{"compound": "K2VSe3", "space_group": "Cmc21", "method": "DFT (PBE)", "average volume per atom [Å³ per atom]": 30.3}
{"compound": "Ba3Al5", "space_group": "R-3m, rhombohedral", "method": "r2SCAN meta-GGA", "average volume per atom [Å³ per atom]": 29.1}
{"compound": "ZrSnF6", "space_group": "P2/c, monoclinic", "method": "r²SCAN+rVV10", "average volume per atom [Å³ per atom]": 13.4, "measured": "volume = 13.83 Å³/atom (295 K, diffraction)"}
{"compound": "BiMnO3", "space_group": "R3c", "method": "r2SCAN meta-GGA", "average volume per atom [Å³ per atom]": 12.3}
{"compound": "Cu2CdSiSe4", "space_group": "I-42m, tetragonal", "method": "HSEsol", "average volume per atom [Å³ per atom]": 21.9}
{"compound": "La2Cd3Pb3", "space_group": "Pmmm, orthorhombic", "method": "DFT (PBE)", "average volume per atom [Å³ per atom]": 28.6}
{"compound": "CrB-type YbSi", "method": "r2SCAN meta-GGA", "average volume per atom [Å³ per atom]": 21.8}
{"compound": "Mn8FeGe", "space_group": "P4/n, tetragonal", "method": "r2SCAN meta-GGA", "average volume per atom [Å³ per atom]": 14.0}
{"compound": "Pd3Ga2", "space_group": "Pnma, orthorhombic", "method": "DFT (PBE)", "average volume per atom [Å³ per atom]": 15.2}
{"compound": "hexagonal V2N", "method": "r²SCAN+rVV10", "average volume per atom [Å³ per atom]": 10.3}
{"compound": "LiSc3Al2", "space_group": "P4/nmm, tetragonal", "method": "r2SCAN meta-GGA", "average volume per atom [Å³ per atom]": 19.7}
{"compound": "W3Re2Si3C", "space_group": "P6_3/mcm, hexagonal", "method": "r2SCAN meta-GGA", "average volume per atom [Å³ per atom]": 13.0}